ordered Ta0.5Nb0.5P (C2), C2 ordering by HSE03 (remark: doubtful: the gap is so narrow that the bands may be crossed or inverted) => calculated energy gap 0.07 eV
TaTi2VSi4 (Pmmm), -2.4% biaxial strain parallel to (001) by DFT-PBE => longest Si bond length in the first coordination shell 2.928 Å, strain perpendicular to the (001) plane 2.561 %
brucite MgH2O2 (P-3m1), shear strain of +6.75% between the [0001] and [1-100] directions by HSE06@PBE => calculated minimum direct band gap 6.336 eV
hexagonal cadmium selenide, +1.6% biaxial strain parallel to (11-20) by HSE06@PBE => calculated minimum direct band gap 1.289 eV [experiment: unstrained CdSe (hexagonal, P63mc): band gap = 1.7 eV]
FeCoB (Ima2), (001)-plane biaxial strain: -3%, cell clamped out of plane by DFT-PBE => mean nearest-neighbor separation 2.092 Å, min. Fe–1NN distance 2.118 Å, longest Fe bond length in the first coordination shell 2.669 Å
MnPd3 (Pm-3m) by DFT (LDA) => total magnetic moment per atom 1.05 μB per atom
TaCrMoC3 (P3m1), +2% biaxial strain in the (0001) plane by DFT-PBE => electronic DOS in a window of about ±0.2 eV centered on the Fermi energy 0.446 states/eV per atom, spin polarisation in the vicinity of the Fermi level -6.53 %, highest spin magnetic moment among all atomic sites 1.615 Bohr magnetons, E(ε) − E(0) 12.38 meV atom⁻¹, mean in-plane normal stress in the tension-positive convention 9.390 GPa
ThFe2 (Fd-3m), at p = 3 GPa by MACE-MPA-0 (machine-learned potential) => mean atomic volume 16.4 Å³ per atom [experiment: ThFe2 (I4/mmm) at ambient pressure: volume = 26.69 Å³/atom (diffraction)]
SrPbHf2O6 (P4/mmm) by DFT-PBE (remark: without LO-TO splitting) => highest optical phonon frequency at Γ 754 cm^-1
BN (boron nitride) (P-6m2) by vdW-DF-C09 => calculated minimum direct band gap 4.167 eV [experiment: BN (hexagonal (layered), P63/mmc): smallest direct gap = 6.42 eV (film, 300 K, photocurrent excitation spectroscopy)]
L10 NiCu (P4/mmm), (100)-plane biaxial strain: +4.5%, cell clamped out of plane by DFT-PBE => calculated energy gap 0.00 eV
IrAl3 (Pmm2) by BLYP => electronic DOS in a window of about ±0.2 eV centered on the Fermi energy 0.303 states/eV per atom, average vF 4.771 10⁵ m/s
SnZnO2 (P4mm) by DFT-r2SCAN => electron effective mass 0.53 m_e
Eu2Sc2O5 (Ima2) by PBE+U => lattice parameter along the a axis 15.72 Å, lattice parameter b 6.001 Å, lattice constant c 5.800 Å
TaCo2 (Fd-3m), -1% biaxial strain parallel to (111) by DFT-PBEsol => electronic DOS in a window of about ±0.2 eV centered on the Fermi energy 1.347 states/eV per atom, spin polarisation in the vicinity of the Fermi level -18.20 %, highest spin magnetic moment among all atomic sites 0.343 Bohr magnetons, E(ε) − E(0) 4.850 meV atom⁻¹
TiPdSi4 (R-3m) by PET-OMat-S (machine-learned potential) => mean atomic volume 16.2 Å³ per atom